Q: What does HSE06 give for Ba1 N2 Zr1 [P4/nmm]?
A: The calculated energy gap is 2.11 eV.
Experiment gives it a band gap of 1.97 eV (polycrystal, optical absorption edge).

Task: estimate the PBEsol result for Au2 Cu1 In2 Sn1 [R3m].
Answer: lattice parameter a 4.483 angstrom and length of lattice vector c 22.30 angstrom

Q: What does PBEsol give for the (101̄1) surface of Mn7 Nb6 [R3̄m] (film thickness 8.2 Å)?
A: The vacuum work function is 4.13 eV.

Q: What does HSE06 give for F substituting for O (4-fold site) in Y2Zr2O7 [C2/m] (1 in 21)?
A: The lattice parameter a is 6.851 angstrom, the lattice constant b is 9.489 angstrom, the length of lattice vector c is 5.641 angstrom, the ⟨dNN⟩ (dopant site, 4-fold coordination) is 2.418 angstrom and the change in average atomic volume is 0.553 %.

Q: What does PBEsol give for a Ga substitutional on Sn in Cd2 O6 Si1 Sn1 [R3] (sublattice concentration 1/4)?
A: The cell spin magnetic moment is 1 μ_B and the largest local spin magnetic moment μ_spin is 0.091 μ_B.

Q: What does PET-OMAD-S (machine-learned potential) give for Ga1 Os2 W1 [P4/mmm]?
A: The volume is 14.3 Å3/atom.

Task: estimate the PBEsol result for the (112̄0) surface of O6 Os2 Sr1 [P3̄1m] (film thickness 10.6 Å) (remark: doubtful: the cells may differ in a second way, such as a distortion that only some of them made, so their differences needn't come from the stated change).
Answer: E_surf 0.82 J m-2

Q: What does SG4 give for a P substitutional on As in As2 Ga1 Ni7 [I4/mmm] (sublattice concentration 1/10)?
A: The density of states N(E) averaged over approximately EF ± 0.4 eV is 0.588 states/eV per atom.

Task: estimate the LDA result for Mg5Zn2O7 [Immm].
Answer: calculated largest energy gap near the Fermi level 2.796 eV and calculated HOMO-LUMO gap 2.796 eV

Q: What does r²SCAN+SOC give for Ga3 In1 N2 Sb2 [C2]?
A: The density of states N(E) averaged over approximately EF ± 0.4 eV is 0.130 states/eV per atom.

Task: estimate the AM05 result for Ir3 Ni1 Si2 [P4̄m2].
Answer: density of states N(E) averaged over approximately EF ± 0.4 eV 0.641 states/eV per atom

Q: What does optB88-vdW give for ordered Ba₀.₂₅Sr₀.₇₅Ir [Pm] (remark: doubtful: it includes the strain energy of another functional's geometry)?
A: The mixing energy relative to BaIr and SrIr in the Pnma structure is 4.737 meV/atom.

Task: estimate the LDA result for the (110) surface of ordered Ba₀.₅Sr₀.₅Te [P4/mmm] (film thickness 6.8 Å) (remark: doubtful: it includes the strain energy of another functional's geometry).
Answer: E_surf 0.36 J m-2

Task: estimate the HSE06 result for the (010) surface of Cd4SSe3 [C2/m] (7.9 Å film).
Answer: electron affinity χ 4.65 eV

Q: What does r2SCAN give for an Al substitutional on Sn in Ag1 Cu4 Sn1 [F4̄3m] (sublattice concentration 1/4)?
A: The density of states N(E) averaged over approximately EF ± 0.4 eV is 0.360 states/eV per atom.

Task: estimate the HSE06 result for a Cl substitutional on Se (next to 2 Pt and 1 Ta) in a sheet of Pt1 S2 Se2 Ta1 (with 25% chlorine) (remark: doubtful).
Answer: vacuum work function 5.59 eV